LC-ωPBE predicts that Mo3WSe12 (Cm) has a lowest photon energy hν with α ≥ 10 μm⁻¹ of 5.047 eV, a 589 nm reflectivity of 20.09 %, a refractive index at 589 nm of 2.625, an imaginary part of the refractive index at 589 nm of 0.000, a refractive index at 193 nm of 3.687 and an imaginary part of the refractive index at 193 nm of 2.140.

rev-vdW-DF2 predicts that monoclinic Sb₂Te₃ (P2₁/m) has a lowest photon energy hν with α ≥ 10 μm⁻¹ of 0.670 eV, a 589 nm reflectivity of 62.93 %, a refractive index at 589 nm of 4.028, an imaginary part of the refractive index at 589 nm of 4.264, a refractive index at 193 nm of 1.068 and an imaginary part of the refractive index at 193 nm of 1.603. As measured, Sb2Te3 (trigonal, R-3m) has a refractive index of 9.

PBE0 predicts that orthorhombic ordered Zn₀.₅Cd₀.₅S₀.₅Se₀.₂₅Te₀.₂₅ (Aem2) has a lowest photon energy hν with α ≥ 10 μm⁻¹ of 3.963 eV, a 589 nm reflectivity of 18.16 %, a refractive index at 589 nm of 2.485, an imaginary part of the refractive index at 589 nm of 0.000, a refractive index at 193 nm of 2.922 and an imaginary part of the refractive index at 193 nm of 1.544.

mBJ predicts that beta-HgS (F4̄3m) has a lowest photon energy hν with α ≥ 10 μm⁻¹ of 2.221 eV, a 589 nm reflectivity of 21.41 %, a refractive index at 589 nm of 2.642, an imaginary part of the refractive index at 589 nm of 0.428, a refractive index at 193 nm of 2.453 and an imaginary part of the refractive index at 193 nm of 0.806. As measured, it has a refractive index of 3.37 (at 589 nm, 4-coordinate polymorph).

HSE06 hybrid DFT predicts that Li2AgAsSeS3 (Cm) has a lowest photon energy hν with α ≥ 10 μm⁻¹ of 2.693 eV, a 589 nm reflectivity of 22.73 %, a refractive index at 589 nm of 2.822, an imaginary part of the refractive index at 589 nm of 0.000, a refractive index at 193 nm of 1.862 and an imaginary part of the refractive index at 193 nm of 1.175.

HSE06 hybrid DFT gives orthorhombic CdPbMg₂O₄ (Pmm2) a lowest photon energy hν with α ≥ 10 μm⁻¹ of 3.535 eV, a 589 nm reflectivity of 12.37 %, a refractive index at 589 nm of 2.085, an imaginary part of the refractive index at 589 nm of 0.000, a refractive index at 193 nm of 1.942 and an imaginary part of the refractive index at 193 nm of 0.974.

HSE06 hybrid DFT predicts that BiFeO3 (P4mm) has a lowest photon energy hν with α ≥ 10 μm⁻¹ of 3.889 eV, a 589 nm reflectivity of 18.19 %, a refractive index at 589 nm of 2.487, an imaginary part of the refractive index at 589 nm of 0.000, a refractive index at 193 nm of 2.600 and an imaginary part of the refractive index at 193 nm of 1.415. In the lab, BiFeO3 (R3c) shows a refractive index of 2.91 (at 1550 nm, 298 K, polycrystalline film, spectroscopic ellipsometry).

r²SCAN+rVV10 gives monoclinic H₄CuO₂F₂ (C2/m) a lowest photon energy hν with α ≥ 10 μm⁻¹ of 5.024 eV, a 589 nm reflectivity of 5.017 %, a refractive index at 589 nm of 1.577, an imaginary part of the refractive index at 589 nm of 0.026, a refractive index at 193 nm of 1.461 and an imaginary part of the refractive index at 193 nm of 0.134. As measured, it has a refractive index of 1.51 (at 589 nm, least principal value).

mBJ predicts that ST12 Si has a lowest photon energy hν with α ≥ 10 μm⁻¹ of 2.212 eV, a 589 nm reflectivity of 49.22 %, a refractive index at 589 nm of 5.691, an imaginary part of the refractive index at 589 nm of 0.239, a refractive index at 193 nm of 0.959 and an imaginary part of the refractive index at 193 nm of 2.788. In experiments on Si (Fd-3m), the refractive index is 3.49 (at 1350 nm).

evGW0@r²SCAN predicts that trigonal Pb₅HgS₃Te₃ (P3m1) has a lowest photon energy hν with α ≥ 10 μm⁻¹ of 1.259 eV, a 589 nm reflectivity of 50.86 %, a refractive index at 589 nm of 5.052, an imaginary part of the refractive index at 589 nm of 2.121, a refractive index at 193 nm of 1.209 and an imaginary part of the refractive index at 193 nm of 1.568.

HSE06 hybrid DFT gives rhombohedral Bi₂LaGaO₆ (R3) a lowest photon energy hν with α ≥ 10 μm⁻¹ of 4.425 eV, a 589 nm reflectivity of 14.41 %, a refractive index at 589 nm of 2.224, an imaginary part of the refractive index at 589 nm of 0.000, a refractive index at 193 nm of 2.368 and an imaginary part of the refractive index at 193 nm of 1.266.

HSE06 hybrid DFT gives triclinic CaGe₂O₅ a lowest photon energy hν with α ≥ 10 μm⁻¹ of 5.969 eV, a 589 nm reflectivity of 8.487 %, a refractive index at 589 nm of 1.822, an imaginary part of the refractive index at 589 nm of 0.000, a refractive index at 193 nm of 2.126 and an imaginary part of the refractive index at 193 nm of 0.219.

DFT (PBEsol) predicts that LuInC3N6 (R3) has a lowest photon energy hν with α ≥ 10 μm⁻¹ of 3.307 eV, a 589 nm reflectivity of 15.25 %, a refractive index at 589 nm of 2.281, an imaginary part of the refractive index at 589 nm of 0.000, a refractive index at 193 nm of 1.831 and an imaginary part of the refractive index at 193 nm of 1.235.

DFT (PBEsol) predicts that trigonal Sr₃Ga₃Si₂SbO₁₄ (P321) (constrained to the Ba₃Ga₃Si₂SbO₁₄ lattice) has a lowest photon energy hν with α ≥ 10 μm⁻¹ of 4.074 eV, a 589 nm reflectivity of 9.681 %, a refractive index at 589 nm of 1.903, an imaginary part of the refractive index at 589 nm of 0.000, a refractive index at 193 nm of 2.176 and an imaginary part of the refractive index at 193 nm of 0.521.

DFT (PBEsol) gives triclinic ordered AuIn₀.₅Al₀.₅S₀.₅Se₁.₅ (P1) a lowest photon energy hν with α ≥ 10 μm⁻¹ of 2.235 eV, a 589 nm reflectivity of 35.08 %, a refractive index at 589 nm of 3.888, an imaginary part of the refractive index at 589 nm of 0.254, a refractive index at 193 nm of 1.590 and an imaginary part of the refractive index at 193 nm of 2.003.

N12 gives monoclinic PdTeO₃ (P2₁/m) ((001) biaxial strain, ε = +2%) a lowest photon energy hν with α ≥ 10 μm⁻¹ of 1.804 eV, a 589 nm reflectivity of 26.01 %, a refractive index at 589 nm of 2.841, an imaginary part of the refractive index at 589 nm of 0.779, a refractive index at 193 nm of 1.824 and an imaginary part of the refractive index at 193 nm of 1.490.